Q: What does GGA-PBEsol give for a neutral B vacancy in LiBO2 (P21/c) (32-atom cell)?
A: The net μ_spin per cell is 1 μB and the maximum atom-resolved spin moment is 0.439 μB.

Q: What does GGA-PBE give for an As_Sb center (4-fold site) in Ir3Ge7-type molybdenum antimonide (doped with 3.57% arsenic) (remark: doubtful)?
A: The DOS within ~0.4 eV of EF is 0.720 states/eV per atom.

Task: estimate the PET-OMAD-S (machine-learned potential) result for TiTaC2 (R-3m).
Answer: average volume per atom 10.4 Å3/atom

Task: estimate the BLYP result for LaY3Al4O12 (Im-3m).
Answer: electron effective mass m* 0.53 m₀

Task: estimate the HSE06 result for the (101̄0) surface plane of wurtzite aluminum phosphide (film 10.0 angstroms in thickness).
Answer: ionization potential (IP) 6.18 eV

Q: What does GGA-PBEsol give for the (11-20) surface of Ga2AlAsSb2 (P3m1) (4.2 Å film)?
A: The electron affinity χ is 3.76 eV.

Q: What does r²SCAN give for YNi5 (P6/mmm) (remark: doubtful: it includes the strain energy of another functional's geometry)?
A: The enthalpy of formation is -0.30 eV per atom.
In the lab, it shows a formation enthalpy of -204 kJ/mol (298 K, aluminium solution calorimetry).

Q: What does r²SCAN give for the (110) surface of TaTe4 (P4/mcc) (13.8 Å film)?
A: The specific surface energy is 0.20 J/m².

Q: What does PET-OMat-S (machine-learned potential) give for the (001) surface plane of Co₂Cu (#10) (film 12.3 angstroms in thickness)?
A: The specific surface energy is 1.67 J/m².

Q: What does GGA-PBEsol give for SnGe₃ (#160)?
A: The average volume per atom is 25.8 Å3/atom.

Task: estimate the GGA-PBE result for the (101̄0) surface plane of Sc₂GaN₃ (#164) (film 5.5 angstroms in thickness).
Answer: avg. NN distance rNN 1.969 angstrom, slab thickness d between the centres of the outermost atoms 5.108 angstrom and min. internuclear distance 1.861 angstrom

Q: What does GGA-PBEsol give for anatase hafnium oxide (#141)?
A: The cell length a is 3.973 angstrom, the unit-cell edge length c is 10.46 angstrom, the mass density is 8.467 g/cm3, the avg. NN distance rNN is 2.048 angstrom and the mean Hf–neighbor distance (6 nearest neighbors) is 2.071 angstrom.
Experiment gives HfO2 (phase not stated) a density of 10.2 g/cm³.

Task: estimate the PBE+D3 result for the (112̄0) surface plane of InAlSb₂ (#160) (film 9.1 angstroms in thickness).
Answer: computed energy gap 0.87 eV

Q: What does r2SCAN+rVV10 give for CoNiGe2 (Pmc21)?
A: The DOS within ~0.4 eV of EF is 0.340 states/eV per atom.

Q: What does RPBE give for Sb substituting for Se in a sheet of Sn2PtS4Se2 (1 in 6) (remark: doubtful)?
A: The net μ_spin per cell is 1 μB.

Q: What does r²SCAN give for the (111) surface plane of antifluorite potassium sulfide (film 17.2 angstroms in thickness)?
A: The electron affinity χ is 0.76 eV.

Task: estimate the GGA-PBE result for an In_Zn center in CdZnTe₂ (#115) (25% In-doped, under -2% (001) epitaxial strain).
Answer: cell length a 4.419 angstrom, unit-cell edge length c 6.829 angstrom, average distance from the impurity site to the 4 nearest atoms 2.886 angstrom and change in cell volume per atom 3.588 %

Task: estimate the r²SCAN result for a neutral O vacancy (site 1 of 2) in LaYO3 (R32) (40-atom cell, from the pure elements).
Answer: E_f 7.02 eV

Q: What does PBE+D3(BJ) give for NbW₃Te₈ (#6)?
A: The DOS within ~0.4 eV of EF is 0.306 states/eV per atom.

Task: estimate the PBE+D3 result for a sheet of Al5GaSe3S3 (remark: doubtful).
Answer: ionization potential (IP) 5.37 eV

Q: What does LDA give for a Sn_In center in a sheet of indium monoselenide (InSe) (1/24 substitution) (remark: doubtful)?
A: The net μ_spin per cell is 0.500 μB and the maximum atom-resolved spin moment is 0.061 μB.

Q: What does r²SCAN give for YSc2AlN4 (Pmmm) (remark: doubtful: it includes the strain energy of another functional's geometry)?
A: The E_mix (ref. YSc₃N₄ and YAl₃N₄, both Pmmm) is 15.18 meV/atom.

Task: estimate the PBE+D3 result for a sheet of monoclinic As2Se3 (P21/c) (1 layer).
Answer: computed direct band gap 2.062 eV
In the lab, bulk As2Se3 (phase not stated) shows a smallest direct gap of 2.2 eV (single crystal, optical absorption and photoconduction).

Task: estimate the PBE+D3(BJ) result for a sheet of HfPtSSe3 (Pm) (2 layers).
Answer: computed direct band gap 0.586 eV

Q: What does GGA-PBE give for a Hg_Al center in AlB₂P₃ (#36) (1/12 substitution)?
A: The cell length a is 10.31 angstrom, the b is 5.970 angstrom, the unit-cell edge length c is 5.628 angstrom, the average distance from the impurity site to the 4 nearest atoms is 2.472 angstrom and the change in cell volume per atom is 0.402 %.

Task: estimate the PBE+rVV10L result for a Nᵢ[0] center in GaAl₅N₃As₃ (#156) (pure-element reservoirs, 48-atom supercell) (remark: doubtful: it includes the strain energy of another functional's geometry).
Answer: E_f 2.16 eV

Task: estimate the PET-OMAD-S (machine-learned potential) result for the (110) surface plane of CsCl-type rubidium bromide (film 14.4 angstroms in thickness).
Answer: specific surface energy 0.16 J/m²

Q: What does PBE+D3 give for a v_Zn[0] center (site 1 of 2) in Zn₂SiGeAs₄ (#82) (pure-element reservoirs, 40-atom supercell) (remark: doubtful: it includes the strain energy of another functional's geometry)?
A: The E_f is 2.00 eV.

Q: What does PET-MAD-S 1.6 (machine-learned potential) give for Sc₂TaNbN₄ (#187)?
A: The lowest optical phonon frequency at Γ (imaginary shown as negative) is 119.4 cm⁻¹.

Q: What does MS2 give for a two-dimensional (2D) nanosheet of Ga₂TeSe (#164) (2-layer)?
A: The computed direct band gap is 1.446 eV.
Measurements on GaTe0.5Se0.5 (alloy, monoclinic, C2/m) find a band gap of 1.8 eV (nanostructure, photoluminescence).

Task: estimate the revPBE+D3(BJ) result for the (10-10) surface of wurtzite GaN (P63mc) (5.5 Å film).
Answer: electron affinity χ 3.36 eV
As measured, it has an electron affinity of 4.06 eV ((10-10) face, scanning tunnelling spectroscopy in vacuum).

Q: What does GGA-PBEsol give for Ca3MgTe8 (R-3)?
A: The hole conductivity effective mass (directional harmonic mean) is 0.782 m₀ and the E_mix (ref. MgTe₂ and CaTe₂, both Pa3̄) is 1.722 meV/atom.